Simulation summary

ordered Rb₀.₅K₀.₅S (space group P-62m) by r²SCAN+rVV10 => K0 20 GPa
MgZn₂O₃ (space group Immm) by r²SCAN => K0 183 GPa
ReCN (space group P-3m1) by r²SCAN => K0 385 GPa
cubic PbVO3 (space group Pm-3m) by r²SCAN => K0 201 GPa
Cu₃B₇O₁₃ (space group F-43c) by r²SCAN+U => K0 160 GPa
Ca₃LaAs₃ (space group R3c) by r²SCAN => K0 50 GPa
FeTa₃O₆F₆ (space group P-1) by r²SCAN => K0 27 GPa
Tm₄FeVO₁₀ (space group P1) by r²SCAN+U => K0 161 GPa
pyrochlore Sc2Si2O7 (space group Fd-3m) by r²SCAN => K0 267 GPa
ThSi (space group Cmcm) by r²SCAN => K0 100 GPa
Mn₇W₂N₉ (space group C2) by r²SCAN => K0 128 GPa
Ti₄V₃N₈ (space group R-3m) by r²SCAN => K0 251 GPa
LaMoN₃ (space group Cm) by r²SCAN => K0 99 GPa
Li3Nb3Mo4B20 (space group P2/m) by r²SCAN => K0 246 GPa
ordered CoSn₀.₅Ge₀.₅ (space group P2₁/c) by r²SCAN => K0 145 GPa
CuMgO₂ (space group I4₁/amd) by r²SCAN => K0 155 GPa
SiB₂CS₂ (space group P3m1) by r²SCAN => K0 56 GPa
Ca2MnAl3 (space group P4332) by r²SCAN => K0 57 GPa
Ba₂Y₂CuPtO₈ (space group Pnma) by r²SCAN+U => K0 132 GPa
LiBa₂Ti₅O₁₃ (space group Cm) by r²SCAN+U => K0 114 GPa
MnCo₂As (space group P4/nmm) by r²SCAN => K0 112 GPa
KV(HPO₃)₂ (space group Cmc2₁) by r²SCAN+U => K0 55 GPa
KSrGeNbO₆ (space group P6₃/mmc) by r²SCAN => K0 172 GPa
Hg₃IrO₆ (space group C2/c) by r²SCAN => K0 49 GPa
Zr6Pb3C2O (space group P63/mcm) by r²SCAN => K0 126 GPa
Zr4CrCo3As4 (space group Pm) by GGA-PBEsol => K0 181 GPa
MgMnF6 (space group R-3) by r²SCAN => K0 32 GPa
Li₂CuVO₄ (space group I-42m) by r²SCAN+U => K0 87 GPa
Ca3YTiNb3O12 (space group Pc) by r²SCAN => K0 180 GPa
Sc₄Nb₂C₃O₃ (space group P-3m1) by r²SCAN => K0 210 GPa
MgSb2S4 (space group Pbam) by r²SCAN+rVV10 => K0 19 GPa
cubic Th3P4-type Ti₃N₄ by r²SCAN => K0 148 GPa [measured: bulk modulus = 290 GPa (X-ray P-V equation of state in a diamond anvil cell)]